At the DFT (PBE) level, a sheet of Cr2I2ClBr3 (-0.5% biaxial strain in its plane) shows a largest local magnetic moment (spin contribution) of 2.790 μB, an E_strain of 0.479 meV per atom and a mean normal membrane stress (tension positive) of -0.199 N/m.

At the DFT (PBEsol) level, CrNbO4 (#119) ((110) in-plane biaxial strain of +1%) (remark: doubtful: differences from other cells or methods may come from unequal k-meshes, smearings or other settings) shows a largest local magnetic moment (spin contribution) of 2.326 μB.

At the PW91 level, VF2 (P42/mnm) shows a largest local magnetic moment (spin contribution) of 2.600 μB.

At the PBE+U level, CaMnSiO4 (#62) shows a largest local magnetic moment (spin contribution) of 4.630 μB.

At the mBJ level, CuMn2BiSe4 (#8) shows a largest local magnetic moment (spin contribution) of 4.239 μB.

At the r2SCAN meta-GGA level, NbMn7O12 (Cm) shows a largest local magnetic moment (spin contribution) of 4.600 μB.

At the r2SCAN meta-GGA level, Cs2RbMn2F9 (#194) shows a largest local magnetic moment (spin contribution) of 3.770 μB.

At the PBE+D3(BJ) level, V2S3Se (#156) (with the lattice vectors of Hf2S3Se) shows a largest local magnetic moment (spin contribution) of 1.182 μB.

According to HSE03, Ba2HfRuO6 (#123) ((001) in-plane biaxial strain of +1.6%) (remark: not the ground state; doubtful: the k-mesh, or the interpolation on it, may be too coarse) has a largest local magnetic moment (spin contribution) of 1.575 μB.

According to DFT (PBEsol), Bi2FeAlO6 (P4/mmm) (at 3 GPa) (remark: doubtful) has a largest local magnetic moment (spin contribution) of 1.866 μB.

According to DFT (PBEsol), NaFeHf2O6 (#38) (remark: not the ground state) has a largest local magnetic moment (spin contribution) of 3.895 μB.

At the DFT (PBEsol) level, NiV2O6 (#2) (-1% strain applied along the [001] axis) shows a largest local magnetic moment (spin contribution) of 1.375 μB, an E_strain of 0.495 meV per atom and a σ_uniaxial (tensile > 0) of -1.502 GPa.

At the PBE+U level, Ag2FeAlF7 (#74) shows a largest local magnetic moment (spin contribution) of 3.790 μB.

At the DFT (PBEsol) level, CsMnI3 (#194) ((0001) in-plane biaxial strain of +2%) shows a largest local magnetic moment (spin contribution) of 4.322 μB. In experiments on unstrained CsMnI3 (P63/mmc), the ordered moment is 3.7 μB (for Mn, at a low temperature, by neutron scattering).

According to DFT (PBE), MnAlO3 (#2) has a largest local magnetic moment (spin contribution) of 3.529 μB.

According to DFT (PBEsol), VTaO4 (#115) has a largest local magnetic moment (spin contribution) of 1.785 μB.